1. SrO3 (Aea2), +3% shear strain between [100] and [010]: GGA-PBEsol (remark: without LO-TO splitting) top zone-centre optical mode 917 cm-1
2. NiCoLaP2 (I-4m2), +1% biaxial strain in the (001) plane: r²SCAN (remark: without LO-TO splitting) top zone-centre optical mode 351 cm-1
3. Sn3C (Imm2): r²SCAN (remark: without LO-TO splitting) top zone-centre optical mode 1500 cm-1
4. beta-ZrSi: HSE (remark: without LO-TO splitting) top zone-centre optical mode 404 cm-1
5. NbPd2Cu (P4/mmm): HISS (remark: doubtful: it relaxed to a cell whose proportions differ from the given one's by over 8%; without LO-TO splitting) top zone-centre optical mode 204 cm-1
6. Mg6SSe2Te3 (Pm): r²SCAN (remark: without LO-TO splitting) top zone-centre optical mode 330 cm-1
7. GaYCO (R-3m), on the lattice of YAlCO: MACE-MPA-0 (machine-learned potential) (remark: without LO-TO splitting) top zone-centre optical mode 575 cm-1
8. Ni7Ir (Fm-3m): r²SCAN (remark: without LO-TO splitting) top zone-centre optical mode 295 cm-1
9. Al3RhIr2 (Cmmm), +2% biaxial strain in the (001) plane: GGA-PBEsol (remark: without LO-TO splitting) top zone-centre optical mode 348 cm-1
10. BiMoBaO6 (P312), on the lattice of BaMoSbO6: HSE (remark: without LO-TO splitting) top zone-centre optical mode 743 cm-1
11. delafossite InCuO2 (R-3m), +0.5% uniaxial strain along [0001]: GGA-PBEsol (remark: without LO-TO splitting) top zone-centre optical mode 655 cm-1; vs lab value: unstrained InCuO2 (3-layer polytype, R-3m): highest zone-centre phonon = 678 cm⁻¹ (powder, Raman)
12. Ni2W (Immm): vdW-DF-cx (remark: without LO-TO splitting) top zone-centre optical mode 273 cm-1
13. ordered Mg0.8Zn0.2S0.4Se0.6 (Imm2), +1.5% biaxial strain in the (001) plane: GGA-PBEsol (remark: without LO-TO splitting) top zone-centre optical mode 359 cm-1
14. ordered Ba0.5Sr1.5Zn (P4mm), +1% uniaxial strain along [001]: r²SCAN (remark: without LO-TO splitting) top zone-centre optical mode 112 cm-1
15. InNbO4 (P2/c): PET-MAD-S 1.6 (machine-learned potential) (remark: without LO-TO splitting) top zone-centre optical mode 778 cm-1; vs lab value: highest zone-centre phonon = 817 cm⁻¹ (powder, Raman spectroscopy)
16. KNa2P (Pmmn), -0.75% biaxial strain in the (001) plane: r²SCAN (remark: without LO-TO splitting) top zone-centre optical mode 240 cm-1